vdW-DF3-opt2 predicts that Au3Ag in No. 139 has a volume per atom of 17 Å3/atom.

GAM predicts that Ti6Ga2C in No. 189 has a volume per atom of 15 Å3/atom.

DFT-r2SCAN predicts that ScGaN2 in Pmm2 has a volume per atom of 10 Å3/atom.

DFT-r2SCAN gives Y2Pt3Si in No. 166 a volume per atom of 18 Å3/atom.

DFT-PBEsol gives Mg4NbSO4 in I4/m a volume per atom of 11 Å3/atom.

DFT-PBEsol predicts that MgZn2F6 in P-31m (at 4 GPa) has a volume per atom of 11 Å3/atom.

DFT-PBEsol predicts that Nb2CuC in No. 166 has a volume per atom of 14 Å3/atom.

DFT-PBEsol predicts that GaAlBAs3 in P3m1 (+3% biaxial strain in the (0001) plane) has a volume per atom of 21 Å3/atom.

HSE06+D3(BJ) gives C2HgN2 in No. 122 (at 2 GPa) a volume per atom of 18 Å3/atom. As measured, C2HgN2 (I-42d) at ambient pressure has a volume of 20.90 Å³/atom (diffraction).

DFT-r2SCAN predicts that Cs3TaS2Se2 in No. 42 (-2% biaxial strain in the (001) plane) has a volume per atom of 38 Å3/atom.

DFT-HSE06 gives CaZnO2 in No. 63 a volume per atom of 13 Å3/atom.

SevenNet-0 (machine-learned potential) predicts that Sr2H2O2ClBr in P3m1 has a volume per atom of 20 Å3/atom.